According to HSE06, BaSi2O5 (Pnma) (remark: of the electrons alone, at long wavelengths) has a refractive index of 1.59 and a birefringence of 0.0254. As measured, it has a refractive index of 1.617 (sanbornite (β, orthorhombic), at 589 nm, single value for biaxial crystal).
According to MS2, kagome-staircase Ni3V2O8 has a volume of 10.5 Å³ per atom. Experiment gives it a volume of 10.65 Å³/atom (diffraction).
According to BLYP, ZnTe has a bulk modulus of 36 GPa. In experiments on it, the bulk modulus is 50 GPa.
According to r2SCAN+D3, α-KNO3 (remark: of the electrons alone, at long wavelengths) has a refractive index of 1.45 and a birefringence of 0.165. In the lab, it shows a refractive index of 1.335 (at 589 nm, lower of two listed indices) and a size of the birefringence of 0.172 (niter, single crystal, at 589 nm).